Calculated properties

r2SCAN gives tetragonal Zr<sub>3</sub>Mn<sub>2</sub>Ga in P4/mmm, No. 123 a largest sphere-integrated spin magnetic moment of 3.67 μ_B. r2SCAN predicts that tetragonal Cr<sub>8</sub>Fe in I4/mmm, No. 139 has a largest sphere-integrated spin magnetic moment of 2.46 μ_B. r2SCAN+U predicts that tetragonal La<sub>2</sub>MnAlO<sub>6</sub> in P4/mmm, No. 123 has a largest sphere-integrated spin magnetic moment of 3.38 μ_B. r2SCAN gives Ac2MnSnS6 in P21/c a largest sphere-integrated spin magnetic moment of 4.21 μ_B, an average spin splitting in the highest 1 eV of occupied states of 0.023 eV, a mean spin splitting ⟨ΔE<sub>s</sub>⟩ of the empty bands (lowest 1 eV) of 0.027 eV and an energy difference E<sub>non</sub>-AM − E<sub>AM</sub> between the most stable non-altermagnetic and altermagnetic orders of 8.2 meV per magnetic atom. r2SCAN+U predicts that monoclinic CrPO<sub>2</sub> in P2/c, No. 13 has a largest sphere-integrated spin magnetic moment of 2.39 μ_B. r2SCAN gives monoclinic Ag<sub>2</sub>AlCr<sub>2</sub>S<sub>6</sub> in C2/m, No. 12 a largest sphere-integrated spin magnetic moment of 2.48 μ_B. r2SCAN predicts that tetragonal VRh<sub>2</sub>Pd in P4/mmm, No. 123 has a largest sphere-integrated spin magnetic moment of 0.88 μ_B. r2SCAN gives Y4Co2InGe4 in C2/m a largest sphere-integrated spin magnetic moment of 1.27 μ_B. r2SCAN+U predicts that monoclinic LiMo<sub>3</sub>O<sub>8</sub> in C2/m, No. 12 has a largest sphere-integrated spin magnetic moment of 1.68 μ_B. r2SCAN+U predicts that monoclinic K<sub>3</sub>CuZn<sub>2</sub>F<sub>9</sub> in C2/m, No. 12 has a largest sphere-integrated spin magnetic moment of 0.81 μ_B. r2SCAN predicts that monoclinic Y<sub>3</sub>Co<sub>2</sub>Ga<sub>4</sub> in C2/m, No. 12 has a largest sphere-integrated spin magnetic moment of 1.51 μ_B. r2SCAN predicts that tetragonal Pd<sub>2</sub>MnSn in P4/mmm, No. 123 has a largest sphere-integrated spin magnetic moment of 4.28 μ_B. Experiment gives Pd2MnSn (Fm-3m) an ordered moment of 4.23 μB (for Mn, magnetic and neutron diffraction study). r2SCAN gives ScMnB4 in Pbam a largest sphere-integrated spin magnetic moment of 1.77 μ_B, an average spin splitting in the highest 1 eV of occupied states of 0.050 eV, a mean spin splitting ⟨ΔE<sub>s</sub>⟩ of the empty bands (lowest 1 eV) of 0.060 eV, a max. current spin polarization P<sub>max</sub> of 31 % and an energy difference E<sub>non</sub>-AM − E<sub>AM</sub> between the most stable non-altermagnetic and altermagnetic orders of 5.2 meV per magnetic atom. r2SCAN predicts that monoclinic NiCr<sub>2</sub>S<sub>4</sub> in C2/m, No. 12 has a largest sphere-integrated spin magnetic moment of 2.62 μ_B. Experiment gives it an ordered moment of 2 μB (monoclinic, for Cr, neutron diffraction). r2SCAN predicts that tetragonal Ti<sub>2</sub>TaPt<sub>9</sub> in P4/mmm, No. 123 has a largest sphere-integrated spin magnetic moment of 0.28 μ_B. r2SCAN+U predicts that monoclinic Na<sub>2</sub>InCrO<sub>4</sub> in P2/m, No. 10 has a largest sphere-integrated spin magnetic moment of 2.52 μ_B. r2SCAN gives cubic ZrCoRuSn in F-43m, No. 216 a largest sphere-integrated spin magnetic moment of 1.47 μ_B. r2SCAN predicts that Y2Mn2Zn15 in R-3m has a largest sphere-integrated spin magnetic moment of 3.79 μ_B. r2SCAN predicts that tetragonal Zr<sub>10</sub>CrSb<sub>4</sub>As in I422, No. 97 has a largest sphere-integrated spin magnetic moment of 2.83 μ_B. r2SCAN predicts that monoclinic Sc<sub>2</sub>Fe<sub>2</sub>B<sub>2</sub>C in C2/m, No. 12 has a largest sphere-integrated spin magnetic moment of 0.26 μ_B. r2SCAN gives orthorhombic MnPt<sub>2</sub> in Cmcm, No. 63 a largest sphere-integrated spin magnetic moment of 4.03 μ_B. r2SCAN predicts that tetragonal SrCo<sub>2</sub>Zn<sub>9</sub> in I4<sub>1</sub>/amd, No. 141 has a largest sphere-integrated spin magnetic moment of 1.52 μ_B, an average spin splitting in the highest 1 eV of occupied states of 0.060 eV, a mean spin splitting ⟨ΔE<sub>s</sub>⟩ of the empty bands (lowest 1 eV) of 0.085 eV and an energy difference E<sub>non</sub>-AM − E<sub>AM</sub> between the most stable non-altermagnetic and altermagnetic orders of 12 meV per magnetic atom. r2SCAN+U gives trigonal Ba<sub>4</sub>SrMn<sub>2</sub>O<sub>9</sub> in P321, No. 150 a largest sphere-integrated spin magnetic moment of 2.62 μ_B, an average spin splitting in the highest 1 eV of occupied states of 0.006 eV, a mean spin splitting ⟨ΔE<sub>s</sub>⟩ of the empty bands (lowest 1 eV) of 0.003 eV and an energy difference E<sub>non</sub>-AM − E<sub>AM</sub> between the most stable non-altermagnetic and altermagnetic orders of 0.5 meV per magnetic atom. r2SCAN+U predicts that monoclinic Sr<sub>2</sub>W<sub>3</sub>O<sub>10</sub> in C2/m, No. 12 has a largest sphere-integrated spin magnetic moment of 0.39 μ_B.